Calculated properties

TiPdNi<sub>4</sub> (F-43m), +2.4% uniaxial deformation along [001]
functional: vdW-DF2
volume: 13.4 Å³ per atom

LaRu<sub>4</sub>Sb<sub>12</sub> (Im-3), +1.5% uniaxial deformation along [001]
functional: r²SCAN
volume: 24.1 Å³ per atom

V<sub>8</sub>Re (I4/mmm)
functional: r²SCAN
volume: 13.4 Å³ per atom

ScSiSe<sub>3</sub> (P-31m)
functional: DFT-LDA
volume: 22.9 Å³ per atom

β-tellurium trioxide, -1.6% uniaxial deformation along [0001]
functional: GGA-PBEsol
volume: 11.7 Å³ per atom
lab value: unstrained TeO3 (R-3c): volume 11.35 Å³/atom (diffraction)

IrRhZnGa (F-43m)
functional: r²SCAN
volume: 13.6 Å³ per atom

IrCo<sub>2</sub>CuAl<sub>4</sub> (R-3m)
functional: r²SCAN
volume: 12.3 Å³ per atom

Sr<sub>2</sub>Mg<sub>2</sub>ZnCu<sub>3</sub>Si<sub>4</sub> (Cm)
functional: r²SCAN
volume: 18.6 Å³ per atom

Pb3Hg2Te5 (R-3m)
functional: GGA-PBEsol
volume: 30.6 Å³ per atom

CuNi2AuIn2 (Cmmm)
functional: PET-OMAD-S (machine-learned potential)
volume: 16.7 Å³ per atom

In3Al2As5 (R-3m)
functional: WC
volume: 21.2 Å³ per atom

Ca<sub>3</sub>SiO (Imma)
functional: HSE
volume: 20.9 Å³ per atom
lab value: Ca3SiO (Pnma): volume 20.98 Å³/atom (diffraction)

Cs<sub>2</sub>NaCoC<sub>6</sub>N<sub>6</sub> (Fm-3m), (001)-plane biaxial strain: +1.2%
functional: HSE
volume: 21.0 Å³ per atom

Rh<sub>3</sub>Cu<sub>2</sub> (R-3m)
functional: GGA-PBEsol
volume: 12.8 Å³ per atom

L12 TiPt<sub>3</sub>, -3% uniaxial deformation along [110]
functional: GGA-PBEsol
volume: 14.6 Å³ per atom
lab value: unstrained TiPt3 (Pm-3m): volume 14.80 Å³/atom (diffraction)

In<sub>2</sub>CdS<sub>4</sub> (Fd-3m)
functional: DFT-LDA
volume: 22.4 Å³ per atom
lab value: volume 22.48 Å³/atom (diffraction)